Simulation summary

TiAl2B6 (R-3m, No. 166); PBEsol; volume: 8.4 Å³/atom
Li5Sn2 (R-3m, No. 166); PW91; volume: 18.3 Å³/atom [lab value: volume = 18.37 Å³/atom (diffraction)]
GaAlP2 (P3m1); PET-OMat-S (machine-learned potential); volume: 20.9 Å³/atom
cubic BP, +3% isotropic strain within the (001) plane; GFN1-xTB (tight binding); volume: 12.5 Å³/atom [lab value: unstrained BP (F-43m): volume = 11.68 Å³/atom (diffraction)]
face-centered tetragonal In, under 1 GPa pressure; PBEsol; volume: 25.1 Å³/atom [lab value: In (I4/mmm) at ambient pressure: volume = 25.49 Å³/atom (diffraction)]
rock-salt LaP (Fm-3m), at 8 GPa; BLYP; volume: 26.5 Å³/atom [lab value: LaP (Fm-3m) at ambient pressure: volume = 27.34 Å³/atom (diffraction)]
zinc-blende GaAs, -1.5% [110] uniaxial strain; Tersoff (force field); volume: 22.4 Å³/atom [lab value: unstrained GaAs (F-43m): volume = 22.59 Å³/atom (diffraction)]
ZnSiN2 (P3m1, No. 156), under 4.5 GPa pressure; PET-OMAD-S+D3(BJ) (machine-learned potential); volume: 10.0 Å³/atom
TiSiC2 (R3m, No. 160), +1.5% isotropic strain within the (0001) plane; r2SCAN; volume: 12.0 Å³/atom
B2 PdCu, -2.4% isotropic strain within the (001) plane; PBEsol; volume: 12.9 Å³/atom [lab value: unstrained PdCu (Pm-3m): volume = 13.34 Å³/atom (diffraction)]
CdZnSe2 (P-4m2, No. 115), under 6 GPa pressure; PBEsol+D3; volume: 22.5 Å³/atom
HfRuTi2N4 (P4mm, No. 99); SevenNet-0 (machine-learned potential) (remark: doubtful: it relaxed to a cell whose proportions differ from the given one's by over 8%); volume: 10.6 Å³/atom
W2Al3 (I4/mmm); PET-OMat-S (machine-learned potential); volume: 15.6 Å³/atom
ε-Ti2N (P42/mnm), +0.8% uniaxial strain along [110]; LDA; volume: 11.8 Å³/atom [lab value: unstrained Ti2N (P42/mnm): volume = 12.37 Å³/atom (diffraction)]
AlB2-type NbB2, +1% [0001] uniaxial strain; r2SCAN; volume: 9.3 Å³/atom
RbO3Br (R3m), +0.5% biaxial strain in the (0001) plane; r2SCAN; volume: 18.0 Å³/atom